Calculated properties

Q: What does HSE06 with spin–orbit coupling give for holes in SnIn2MgAs4 (I-42m)?
A: The highest power factor over relaxation time (300 K) is 7.3 ×10¹⁰ W/(m K² s), the highest power factor over relaxation time (600 K) is 27 ×10¹⁰ W/(m K² s) and the highest power factor over relaxation time (900 K) is 53 ×10¹⁰ W/(m K² s).

Q: What does r²SCAN give for Sc3CoC4 (Immm)?
A: The rms displacement at 298 K (Sc, a) is 0.059 Å, the rms displacement at 298 K (Sc, b) is 0.058 Å, the rms displacement at 298 K (Sc, c) is 0.058 Å, the rms displacement at 298 K (Co, a) is 0.066 Å, the rms displacement at 298 K (Co, b) is 0.054 Å and the rms displacement at 298 K (Co, c) is 0.053 Å.

Q: What does r2SCAN+U give for InCoLa2O6 (P2_1/c) (remark: without LO-TO splitting)?
A: The highest zone-center phonon frequency is 669 cm⁻¹.

Task: estimate the r²SCAN result for AlMnYS4 (Imma) (for T = 600 K).
Answer: frequency below which heat is carried in 100 nm grains (50%) 54 cm-1 and frequency below which heat is carried in 100 nm grains (90%) 200 cm-1

Q: What does r2SCAN+U give for iron(III) arsenate (FeAsO4) (P-1) (for T = 600 K)?
A: The cubic forces at classical thermal displacements percent of harmonic is 23, the four phonon percent of heat carrying phonons scattering is 18 and the tunnelling percent of conductivity is 11.

Q: What does r²SCAN give for arsenopyrite-type RuSbTe (P2_1/c)?
A: The electron Frohlich coupling is 0.526, the electron polaron binding is 16 meV, the electron polaron mass is 2.3 m_e, the hole Frohlich coupling is 0.302, the hole polaron binding is 9.0 meV and the hole polaron mass is 0.75 m_e.

As measured, Rb2CuCl4·2H2O (P42/mnm) has a refractive index of 1.621 (at 589 nm, along c, grain immersion in white light).
Q: What does r2SCAN and HSE06 give for Rb2CuCl4·2H2O (P4_2/mnm) (remark: has imaginary modes)?
A: The electronic permittivity is 2.64, the refractive index is 1.63, the birefringence is 0.014, the reflectance below the gap is 0.057, the electronic polarisability is 19.7 Å³ per formula unit and the highest polar longitudinal frequency is 3437 cm-1.

Q: What does r²SCAN give for ZnMg2N2 (C2/m)?
A: The vibrational free energy (50 K) is 67 meV/atom, the vibrational free energy (100 K) is 65 meV/atom, the vibrational free energy (200 K) is 57 meV/atom, the vibrational free energy (298 K) is 41 meV/atom, the vibrational free energy (600 K) is -43 meV/atom and the vibrational free energy (1000 K) is -210 meV/atom.